Calculated properties

Calculations on C₂₀H₁₇N₃O₃ (space group P1) (P = 1 GPa) with r²SCAN+D3(BJ) yield a theoretical smallest direct gap of 3.275 eV.

With HSE06, we obtain for Zn₃S₂Se (space group P6₃mc) (P = 8 GPa) a theoretical smallest direct gap of 3.228 eV.

With r²SCAN0+SOC, we obtain for NaK3ZrSe2S2 (space group Cmm2) a theoretical smallest direct gap of 4.338 eV and a median energy of the optical transitions of 7.494 eV.

With HSE06, we obtain for Y₃Ga₂Al₂N₇ (space group R3m) (cell parameters taken from Sc₃Ga₂Al₂N₇) a theoretical smallest direct gap of 1.534 eV.

In the lab, AgGaO2 (Pna21) shows a band gap of 2.19 eV (powder). With B1WC, we obtain for β-silver gallium oxide a theoretical smallest direct gap of 1.654 eV and a median energy of the optical transitions of 8.470 eV.

Calculations on Rb₂SiAsP (space group Ima2) (cell parameters taken from K₂SiAsP) with mTASK yield a theoretical smallest direct gap of 3.330 eV.

Calculations on B₆As₅Sb (space group Cm) with HSE06 yield a theoretical smallest direct gap of 1.724 eV.

Calculations on CaH₂Se₂ (space group P3̄m1) (cell parameters taken from CaH₂S₂) with MS1 yield a theoretical smallest direct gap of 3.460 eV.

Calculations on NaTiSe4 (space group P21/c) (+3% biaxial strain in the (010) plane) with DSH yield a theoretical smallest direct gap of 2.165 eV.

With DD-PBE0+SOC, we obtain for Ga₂B₄N₃As₃ (space group Amm2) a theoretical smallest direct gap of 1.499 eV.

With GW (G0W0 from r²SCAN), we obtain for sulphur dioxide (space group Aea2) (P = 2 GPa) a theoretical smallest direct gap of 6.910 eV.

With WC, we obtain for Sr₂LuAsO₆ (space group C2/m) (cell parameters taken from Sr₂LuSbO₆) a theoretical smallest direct gap of 2.496 eV.

Calculations on BaTl2MoWO8 (space group R3m) with GAM yield a theoretical smallest direct gap of 3.933 eV.

With SCAN+rVV10, we obtain for C₂H₆Zn (space group P2₁/c) a theoretical smallest direct gap of 4.843 eV.

Calculations on ordered Cd₀.₂Zn₀.₈Se₀.₂Te₀.₈ (space group Imm2) with HSE06 yield a theoretical smallest direct gap of 1.910 eV and a hole mass (harmonic mean over directions) of 0.243 m_e.

Calculations on PdNb₂S₆ (space group C2/m) (+2% strain applied along the [010] axis) with HSE06+D3(BJ) (remark: doubtful) yield a theoretical smallest direct gap of 0.740 eV.

With LDA, we obtain for ordered CuInTe₁.₅S₀.₅ (space group C2) (remark: doubtful: the gap is so narrow that the bands may be crossed or inverted) a theoretical smallest direct gap of 0.053 eV.

Calculations on RhSnTe (space group P2₁/c) with sX-LDA yield a theoretical smallest direct gap of 0.339 eV and a median energy of the optical transitions of 2.069 eV.

Calculations on SPF₃ (space group Pnma) with vdW-DF-cx yield a theoretical smallest direct gap of 3.253 eV.

Calculations on HfSn₂S₂Se₄ (space group P3m1) with LDA yield a theoretical smallest direct gap of 0.836 eV.

In experiments on unstrained CsHgNO3Cl2 (P63/mmc), the band gap is 3.1 eV. Calculations on CsHgNO₃Cl₂ (space group P6₃/mmc) (ε_biax = -0.5% in the (101̄0) plane) with HSE06 yield a theoretical smallest direct gap of 4.668 eV, an energy relative to the unstrained cell of 0.163 meV/atom and a mean in-plane stress, positive in tension of -0.076 GPa.

With HSE06, we obtain for copper zinc tin sulfide (space group Fmm2) a theoretical smallest direct gap of 1.204 eV.

Calculations on LiTlTiF₆ (space group P312) (ε_biax = -1.5% in the (0001) plane) with HSE06 yield a theoretical smallest direct gap of 5.227 eV, an energy relative to the unstrained cell of 1.967 meV/atom and a mean in-plane stress, positive in tension of -0.842 GPa.

Calculations on YGa₂AlN₄ (space group I4̄) with DD-RSH-CAM yield a theoretical smallest direct gap of 4.039 eV.

With HSE06, we obtain for Na2PdS2 (space group Cmc21) a theoretical smallest direct gap of 2.657 eV.

With LDA, we obtain for LuInPbCl6 (space group P312) a theoretical smallest direct gap of 3.646 eV.

Calculations on ScGe₂SbTe₅ (space group P3m1) with r²SCAN+rVV10 yield a theoretical smallest direct gap of 0.423 eV.

Calculations on C₁₀H₄N₂S₂ (space group P2₁/c) (ε_biax = +3% in the (010) plane) with DD-r²SCANH yield a theoretical smallest direct gap of 3.907 eV.

Calculations on MgPbSSe (space group P-6m2) with HSE06@PBE yield a theoretical smallest direct gap of 1.479 eV.

Calculations on H4Hg2N2BrCl (space group Pmm2) (-1.2% biaxial strain in the (001) plane) with M11-L yield a theoretical smallest direct gap of 2.912 eV.

Calculations on Pb3ZnS4 (space group Pmm2) with HSEsol yield a theoretical smallest direct gap of 0.984 eV.

With PBEsol, we obtain for MgCd2ZnS4 (space group P-42m) a theoretical smallest direct gap of 1.698 eV.